Calculations on the titanium zirconium molybdenum carbide Ti2ZrMoC4 (space group C2/m) (under biaxial strain of -1.5% in the (001) plane) with PET-MAD-S 1.6 (machine-learned potential) yield a volume per atom of 10.7 Å3/atom.

With PBEsol, we obtain for NiCuIn (space group P3m1) a volume per atom of 13.9 Å3/atom.

With rigid-ion Morse (force field), we obtain for Si2GeO6 (space group C2) (+0.5% [010] uniaxial strain) a volume per atom of 13.8 Å3/atom.

With GFN1-xTB (tight binding), we obtain for InAl3P2As2 (space group Pmm2) a volume per atom of 22.7 Å3/atom.

Calculations on intermetallic Pt4Pd (space group R-3m) (under biaxial strain of +1.6% in the (0001) plane) with PBE yield a volume per atom of 15.7 Å3/atom.

With PBE+D3(BJ), we obtain for Heusler LiAg2In a volume per atom of 17.3 Å3/atom. Experiment gives LiAg2In (Fm-3m) a volume of 17.72 Å³/atom (diffraction).

With PBEsol, we obtain for Ga4PSb3 (space group Cm) a volume per atom of 26.3 Å3/atom.

Calculations on the cadmium zinc selenide CdZn3Se4 (space group Pm) with Stillinger-Weber (force field) yield a volume per atom of 23.9 Å3/atom.